Q: What does PBE0@PBE give for SnMgO2 (P4mm)?
A: The calculated energy band gap is 3.16 eV.

Task: estimate the PBEsol result for SnSe2O6 (Pa-3).
Answer: calculated energy band gap 2.90 eV

Task: estimate the PW91 result for Ca2KRbF6 (Fm-3m).
Answer: calculated energy band gap 6.49 eV

Q: What does r2SCAN+D3(BJ)-ATM give for NaSbSTe (Pmm2) (at 4 GPa)?
A: The calculated energy band gap is 0.00 eV.

Q: What does HSE06@PBE give for ZnCdSeTe (R3m) (ε_biax = +0.8% in the (0001) plane)?
A: The calculated energy band gap is 1.37 eV.

Q: What does r²SCAN give for ordered W0.5Mo0.5N (P3m1) (+3% shear, axes [1-100] and [11-20])?
A: The calculated energy band gap is 0.00 eV.

Q: What does PBE give for Co4NiAl5 (P4/m)?
A: The calculated energy band gap is 0.00 eV.

Task: estimate the PBE+D3(BJ) result for AuAg3I4 (P3m1).
Answer: calculated energy band gap 0.99 eV

Q: What does HSE06@PBE give for ordered MgS0.25Te0.75 (P-4m2) (ε_biax = +0.75% in the (001) plane)?
A: The calculated energy band gap is 2.88 eV.

Q: What does PBE0@PBE give for Li4NH (I4_1/a)?
A: The calculated energy band gap is 3.75 eV.

Q: What does HSE06 give for LaTi2BiO6 (Cm)?
A: The calculated energy band gap is 0.00 eV.

Q: What does TPSS give for TaAlSr2O6 (P4/mmm)?
A: The calculated energy band gap is 1.19 eV.

Task: estimate the PBE result for MoNb2N3 (P-6m2) (ε = +3% along [1-100], all other strain components zero).
Answer: calculated energy band gap 0.00 eV

Q: What does PBEsol give for ScInGa2O6 (R3)?
A: The calculated energy band gap is 2.80 eV.

Task: estimate the PBE result for TiZrCr2N4 (Pmm2).
Answer: calculated energy band gap 0.00 eV

Task: estimate the HSE06 result for Ge3Sn (P3m1) (remark: doubtful: the step to a band edge, which was taken from another method's bands, may not hold here).
Answer: calculated energy band gap 0.00 eV

Task: estimate the GFN1-xTB (tight binding) result for B2NP (Ima2).
Answer: calculated energy band gap 1.60 eV

When PdK2C2 (P-3m1) is measured, the optical gap is 2.55 eV (at the absorption edge's inflection point, at an unstated temperature, by diffuse reflectance, on a powder).
Q: What does PBE give for PdK2C2 (P-3m1)?
A: The calculated energy band gap is 1.39 eV.

Q: What does PBE give for Sn2ZnGeO4 (Cm) (ε_biax = -2.4% in the (100) plane)?
A: The calculated energy band gap is 1.33 eV.

Q: What does r²SCAN give for Sn4AlInN2 (P-6m2)?
A: The calculated energy band gap is 0.00 eV.

Q: What does HSE06@PBE give for TaAgK2S4 (Fddd)?
A: The calculated energy band gap is 3.63 eV.

When AlN (wurtzite, P63mc) is measured, the band gap is 6.2 eV (300 K, direct).
Q: What does r²SCAN give for AlN (P63/mmc) (started as NiAs type)?
A: The calculated energy band gap is 5.39 eV.

Q: What does PBE give for Co2NiSi6 (P-3m1) (-1.5% biaxial strain in the (0001) plane)?
A: The calculated energy band gap is 0.00 eV.

Task: estimate the HSE06@PBE result for W2Se3S (Cm) (-1.5% biaxial strain in the (100) plane).
Answer: calculated energy band gap 1.35 eV

Q: What does PBE0@PBE give for alpha-quartz-type CO2 (external pressure of 4 GPa)?
A: The calculated energy band gap is 9.42 eV.

Q: What does HSE06@PBE give for KLaZr2O6 (I-42m) (-1.2% biaxial strain in the (001) plane)?
A: The calculated energy band gap is 5.77 eV.

Q: What does B3LYP give for MoSnS4 (P-6m2) (ε_biax = -1% in the (0001) plane)?
A: The calculated energy band gap is 1.19 eV.

As measured, unstrained ZnO (P63mc) has a band gap of 3.2 eV (300 K).
Q: What does GLLB-SC give for rock-salt ZnO (Fm-3m) (+4.5% biaxial strain in the (001) plane, other dimensions held)?
A: The calculated energy band gap is 1.41 eV.

Q: What does HSE06@PBE give for ordered Hg0.5Zn0.5S (P6_3mc) (external pressure of 3 GPa)?
A: The calculated energy band gap is 1.46 eV.

Q: What does r²SCAN give for LuAlP2 (P3m1)?
A: The calculated energy band gap is 1.92 eV.

Q: What does r²SCAN give for an isolated sheet of ordered TiS0.5Se1.5 (uniaxially strained in-plane by -1.5%, normal to a shortest lattice vector)?
A: The calculated energy band gap is 0.00 eV.

Q: What does WC give for ordered NiGe0.5Si0.5 (Pmc2_1) (ε_biax = -3% in the (001) plane)?
A: The calculated energy band gap is 0.00 eV.